Computed values

Task: estimate the HSE06+D3 result for Zr3PtS6Se2 [P3m1] (-4.5% biaxial strain in the (0001) plane, other dimensions held).
Answer: calculated lowest direct band-gap energy E$_{dir}$ 1.708 eV, energy difference ΔE with respect to the unstrained lattice 55.13 meV atom⁻¹ and mean biaxial stress (tension positive) -9.152 GPa

Q: What does HSE06+D3(BJ) give for C$_{28}$H$_{16}$S$_2$ [P2$_1$/c] (pressure: 3 GPa)?
A: The calculated lowest direct band-gap energy E$_{dir}$ is 2.670 eV.

Task: estimate the M06-SX result for Ga$_3$Al$_5$P$_7$As [R3m].
Answer: calculated lowest direct band-gap energy E$_{dir}$ 2.794 eV

Task: estimate the HSE06+D3(BJ) result for C$_6$H$_6$N$_2$O$_2$Se [P-1].
Answer: calculated lowest direct band-gap energy E$_{dir}$ 3.478 eV and hole effective mass (harmonic mean over directions) 2.484 m₀

Q: What does r2SCANh give for Be$_3$Zn$_3$S$_4$Te$_2$ [P3m1] (ε$_{biax}$ = +1.5% in the (0001) plane)?
A: The calculated lowest direct band-gap energy E$_{dir}$ is 2.410 eV.

In experiments on unstrained AgGaO2 (β, cristobalite structure, Pna21), the band gap is 2.18 eV.
Q: What does HSE06 hybrid DFT give for alpha-silver gallium oxide (ε$_{biax}$ = +2.25% in the (0001) plane)?
A: The calculated lowest direct band-gap energy E$_{dir}$ is 3.431 eV, the energy difference ΔE with respect to the unstrained lattice is 10.92 meV atom⁻¹ and the mean biaxial stress (tension positive) is 6.382 GPa.

Q: What does r2SCAN meta-GGA give for C$_6$H$_8$O$_4$ [P1] (pressure: 3 GPa) (remark: doubtful: the cell's symmetry or starting geometry may have kept it from a lower structure)?
A: The calculated lowest direct band-gap energy E$_{dir}$ is 3.586 eV.

In the lab, Sr2SnO4 (Cmce) shows an optical gap of 4.6 eV (roughly, at an unstated temperature, by optical absorption).
Task: estimate the vdW-DF3-opt2 result for strontium orthostannate [P4$_2$/ncm].
Answer: calculated lowest direct band-gap energy E$_{dir}$ 2.948 eV

Experiment gives unstrained SiC (3C, F-43m) a smallest direct gap of 6.0 eV (298 K).
Q: What does HSE06 hybrid DFT give for 87R-silicon carbide (-1.5% [1-100] uniaxial strain)?
A: The calculated lowest direct band-gap energy E$_{dir}$ is 4.066 eV, the energy difference ΔE with respect to the unstrained lattice is 3.634 meV atom⁻¹ and the longitudinal stress in uniaxial tension (+) or compression (−) is -7.564 GPa.

Q: What does HSE06+D3(BJ) give for C$_{12}$H$_4$F$_4$Cl$_2$O$_2$ [P-1] (pressure: 4 GPa)?
A: The calculated lowest direct band-gap energy E$_{dir}$ is 2.164 eV.

Task: estimate the HSE06 hybrid DFT result for Cd$_7$HgS$_7$Se [R3m].
Answer: calculated lowest direct band-gap energy E$_{dir}$ 1.114 eV

Q: What does OFR2 give for ordered AlP$_{0.2}$Sb$_{0.8}$ [R3m] (+1.5% (0001) biaxial strain, out-of-plane dimension fixed)?
A: The calculated lowest direct band-gap energy E$_{dir}$ is 0.397 eV.

Q: What does HSE06+D3(BJ) give for C$_{10}$H$_4$N$_2$S$_2$ [P-1]?
A: The calculated lowest direct band-gap energy E$_{dir}$ is 2.914 eV and the hole effective mass (harmonic mean over directions) is 1.850 m₀.

Q: What does HSE06 hybrid DFT give for Ge$_2$SiN$_4$ [I-42d] (+1% [001] uniaxial strain)?
A: The calculated lowest direct band-gap energy E$_{dir}$ is 4.442 eV, the median optical transition energy is 10.72 eV, the energy difference ΔE with respect to the unstrained lattice is 0.708 meV atom⁻¹ and the longitudinal stress in uniaxial tension (+) or compression (−) is 2.169 GPa.

Task: estimate the HSE06 hybrid DFT result for Mg$_2$ScSbO$_6$ [R3].
Answer: calculated lowest direct band-gap energy E$_{dir}$ 5.805 eV

Task: estimate the PBEsol0 result for GaSeBr$_7$ [Pc] (+2% [100] uniaxial strain).
Answer: calculated lowest direct band-gap energy E$_{dir}$ 3.895 eV